Calculated properties

At the DFT (PBEsol) level, L12 Pd3Ti (+1.5% (111) biaxial strain, out-of-plane dimension fixed) shows a softest optical mode frequency at q = 0 (negative if unstable) of 129.2 cm⁻¹.

At the r2SCAN meta-GGA level, In2Al4AsP3Sb2 (C2) shows a softest optical mode frequency at q = 0 (negative if unstable) of 56.88 cm⁻¹.

According to HSE06 hybrid DFT, C2CdNiO6 (R-3) (+2% equibiaxial strain in (0001)) has a softest optical mode frequency at q = 0 (negative if unstable) of 135.3 cm⁻¹.

According to DFT (PBEsol), BaSrAgBi (F-43m) has a softest optical mode frequency at q = 0 (negative if unstable) of 52.20 cm⁻¹.

At the DFT (PBEsol) level, Co2PbSn3 (Fmm2) shows a softest optical mode frequency at q = 0 (negative if unstable) of 91.49 cm⁻¹.

At the DFT (PBEsol) level, Cu4MnSe4 (I-42m) shows a softest optical mode frequency at q = 0 (negative if unstable) of 63.98 cm⁻¹.

At the GFN1-xTB (tight binding) level, InAlP2 (I-42d) (-1.5% biaxial strain in the (001) plane) shows a softest optical mode frequency at q = 0 (negative if unstable) of 68.07 cm⁻¹.

At the r2SCAN meta-GGA level, GeO4V (I-4) shows a softest optical mode frequency at q = 0 (negative if unstable) of 134.6 cm⁻¹.

At the PET-OMat-S (machine-learned potential) level, AlCd2N4P (Pmn2_1) shows a softest optical mode frequency at q = 0 (negative if unstable) of 77.77 cm⁻¹.

According to r2SCAN meta-GGA, Al2InN4Sc (C2/m) has a softest optical mode frequency at q = 0 (negative if unstable) of 169.8 cm⁻¹, a mean κ_lat (T = 300 K) of 12.59 W m⁻¹ K⁻¹ and a mean phonon thermal conductivity κph at 300 K, excluding phonon-isotope scattering of 12.60 W m⁻¹ K⁻¹.

At the DFT (PBEsol) level, OZn (P6_3mc) shows a softest optical mode frequency at q = 0 (negative if unstable) of 47.33 cm⁻¹.

According to r2SCAN meta-GGA, Ge2N4Sn (Imma) (+1% equibiaxial strain in (010)) has a softest optical mode frequency at q = 0 (negative if unstable) of 106.8 cm⁻¹, a mean κ_lat (T = 300 K) of 23.08 W m⁻¹ K⁻¹ and a mean phonon thermal conductivity κph at 300 K, excluding phonon-isotope scattering of 23.96 W m⁻¹ K⁻¹.

According to MACE-MPA-0 (machine-learned potential), Al2As2BP (P3m1) has a softest optical mode frequency at q = 0 (negative if unstable) of 70.16 cm⁻¹.

According to DFT (PBEsol), HgPb2Se4Sn (R-3m) has a softest optical mode frequency at q = 0 (negative if unstable) of 40.17 cm⁻¹.

According to PET-OMat-S (machine-learned potential), Ag2HgSSnTe3 (Cm) (at 2 GPa) has a softest optical mode frequency at q = 0 (negative if unstable) of 30.50 cm⁻¹.

At the r2SCAN meta-GGA level, PSnSr (P4/nmm) shows a softest optical mode frequency at q = 0 (negative if unstable) of 53.05 cm⁻¹.

According to DFT (PBEsol), Cd6STe5 (P-3m1) has a softest optical mode frequency at q = 0 (negative if unstable) of -33.09 cm⁻¹.

At the DFT (PBEsol) level, Cu2Nb3 (I4/mmm) (at 4 GPa) shows a softest optical mode frequency at q = 0 (negative if unstable) of 108.5 cm⁻¹.

At the r2SCAN meta-GGA level, BiK2S3SeY (Pm) (in the unit cell of YTl2BiSeS3) shows a softest optical mode frequency at q = 0 (negative if unstable) of 45.97 cm⁻¹, an average high-frequency dielectric constant of 5.596 and a polarization-averaged long-wavelength refractive index of 2.365.

According to rVV10, Au2S4W (I-42m) (in the unit cell of Ag2WS4) has a softest optical mode frequency at q = 0 (negative if unstable) of 26.97 cm⁻¹.

At the DFT (PBEsol) level, scheelite-type BaWO4 (I41/a) (+1.2% shear strain between [110] and [001]) shows a softest optical mode frequency at q = 0 (negative if unstable) of 58.59 cm⁻¹.

According to PET-OMat-S (machine-learned potential), Rh3Sn2Sr (P6mm) has a softest optical mode frequency at q = 0 (negative if unstable) of 78.58 cm⁻¹.

According to MACE-MPA-0 (machine-learned potential), SeSr3Te2 (P-3m1) has a softest optical mode frequency at q = 0 (negative if unstable) of 61.79 cm⁻¹.

At the HSE06 hybrid DFT level, Ag3BaLa2 (P4/mmm) shows a softest optical mode frequency at q = 0 (negative if unstable) of 37.69 cm⁻¹.

At the MACE-MPA-0 (machine-learned potential) level, AgGa2Ti (P4/mmm) shows a softest optical mode frequency at q = 0 (negative if unstable) of 91.00 cm⁻¹.

At the DFT (PBEsol) level, Ca2Al3 (Immm) shows a softest optical mode frequency at q = 0 (negative if unstable) of 80.55 cm⁻¹, an e-ph coupling constant of 0.481 and a 300 K electron mean free path of 6.617 nm.

At the rev-vdW-DF2 level, GeS (P3m1) (+2% equibiaxial strain in (0001)) shows a softest optical mode frequency at q = 0 (negative if unstable) of 217.9 cm⁻¹.

At the DFT (PBEsol) level, RuRh4Al5 (P4/mmm) shows a softest optical mode frequency at q = 0 (negative if unstable) of 80.92 cm⁻¹, an e-ph resistivity at 300 K (I ∥ ab) of 5.530 micro-ohm cm, a phonon-induced electrical resistivity in the c direction at 300 K of 5.161 micro-ohm cm, an e-ph coupling constant of 0.104 and a 300 K electron mean free path of 44.94 nm.

Experiment gives unstrained MoSe2 (P63/mmc) a thermal conductivity of 2.5 W/(m K) (along c, 295 K, time-domain thermoreflectance) and a thermal conductivity of 35 W/(m K) (in the basal plane, 295 K, time-domain thermoreflectance). At the r2SCAN+D3(BJ) level, 3R-MoSe2 (-2.4% strain applied along the [0001] axis) shows a softest optical mode frequency at q = 0 (negative if unstable) of 172.4 cm⁻¹, a mean κ_lat (T = 300 K) of 32.83 W m⁻¹ K⁻¹, a κL (⊥ c, 300 K) of 46.43 W m⁻¹ K⁻¹, a phonon thermal conductivity along the c-axis at 300 K of 5.619 W m⁻¹ K⁻¹ and a mean phonon thermal conductivity κph at 300 K, excluding phonon-isotope scattering of 36.04 W m⁻¹ K⁻¹.

At the PET-MAD-S 1.6 (machine-learned potential) level, HgInPTe (R3m) (+3% equibiaxial strain in (10-10)) shows a softest optical mode frequency at q = 0 (negative if unstable) of 34.17 cm⁻¹.

At the rVV10 level, BiSc3SeTe5 (Cm) (+2% equibiaxial strain in (100)) shows a softest optical mode frequency at q = 0 (negative if unstable) of 39.85 cm⁻¹.

At the DFT (PBEsol) level, FeCu4S4 (I-42m) (+3% uniaxial strain along [001]) shows a softest optical mode frequency at q = 0 (negative if unstable) of 86.44 cm⁻¹.